Calculated properties

According to PBE, α-AlH<sub>3</sub> ((10-10) in-plane biaxial strain of -1%) has a V/N of 8.7 Å³ per atom. In experiments on unstrained AlH3 (Pnnm), the volume is 9.52 Å³/atom (293 K, diffraction).
At the PET-OMat-S (machine-learned potential) level, Mo1 N1 Ti1 (R3m, #160) shows a V/N of 12.4 Å³ per atom.
According to PBEsol, La1 Mg2 (Fd-3m, #227) has a V/N of 27.2 Å³ per atom. When La1 Mg2 (Fd-3m) is measured, the volume is 28.14 Å³/atom (diffraction).
According to PBE, hawleyite (CdS) has a V/N of 25.9 Å³ per atom. Experimentally, it has a volume of 24.81 Å³/atom (diffraction).
According to PET-OMAD-S (machine-learned potential), Ga3As2Sb (I-4m2) has a V/N of 24.6 Å³ per atom.
According to r2SCAN, Al2 Ni1 Ru1 (P4/mmm, #123) has a V/N of 12.6 Å³ per atom.
At the LDA level, As1 B4 N3 (P-43m, #215) shows a V/N of 7.5 Å³ per atom.
At the PBEsol level, white tin (Sn) shows a V/N of 26.9 Å³ per atom. Experiment gives Sn (I41/amd) a volume of 27.05 Å³/atom (diffraction).
According to PBEsol+D3(BJ), Na2In (I4/mcm) has a V/N of 28.7 Å³ per atom.
According to PET-OMAD-S (machine-learned potential), Ti<sub>2</sub>InC MAX phase (at a pressure of 5 GPa) has a V/N of 14.1 Å³ per atom.
At the PBEsol level, rock salt ScN (Fm-3m, #225) (at a pressure of 6 GPa) shows a V/N of 10.9 Å³ per atom. In experiments on ScN (Fm-3m) at ambient pressure, the volume is 10.94 Å³/atom (diffraction).
At the PBEsol level, As1 B2 Sb1 (P-4m2, #115) ((100) in-plane biaxial strain of +1%) shows a V/N of 16.0 Å³ per atom.
At the WC level, c-BN ((110) in-plane biaxial strain of -1%) shows a V/N of 5.8 Å³ per atom. As measured, unstrained BN (F-43m) has a volume of 5.91 Å³/atom (diffraction).
According to PET-MAD-S 1.6 (machine-learned potential), C1 N1 Na1 O1 (R3m, #160) ((0001) in-plane biaxial strain of +1%) has a V/N of 14.1 Å³ per atom. Measurements on unstrained C1 N1 Na1 O1 (R3m) find a volume of 13.93 Å³/atom (diffraction).
At the PBEsol level, Cd2 S1 Se1 (Cm, #8) shows a V/N of 26.5 Å³ per atom.
At the MACE-MPA-0 (machine-learned potential) level, Al2 As1 P1 (R-3m, #166) shows a V/N of 17.2 Å³ per atom.
According to PET-OMat-S (machine-learned potential), Mo3Ru2Al (P4/mmm) has a V/N of 14.9 Å³ per atom.
At the rVV10 level, AuAg2In (P3m1) shows a V/N of 19.9 Å³ per atom.
According to PBEsol, rock salt NaBr (Fm-3m, #225) has a V/N of 26.1 Å³ per atom. When NaBr (Fm-3m) is measured, the volume is 26.64 Å³/atom (diffraction).
According to PET-OMat-S (machine-learned potential), cubic ReO<sub>3</sub> has a V/N of 13.6 Å³ per atom. Experiment gives it a volume of 13.02 Å³/atom (diffraction).
At the MACE-MPA-0 (machine-learned potential) level, As2 B1 In2 Sb1 (I-4m2, #119) (remark: doubtful: it relaxed to a cell whose proportions differ from the given one's by over 8%) shows a V/N of 25.3 Å³ per atom.
At the Stillinger-Weber (force field) level, wurtzite ZnS (P6<sub>3</sub>mc, #186) shows a V/N of 19.8 Å³ per atom. Experiment gives it a volume of 19.81 Å³/atom (diffraction).
According to PBE, Pb3 Se4 Sn1 (Pm-3m, #221) has a V/N of 29.4 Å³ per atom.
According to PBEsol, B20 PtAl (P213) (at 2.5 GPa) has a V/N of 14.3 Å³ per atom.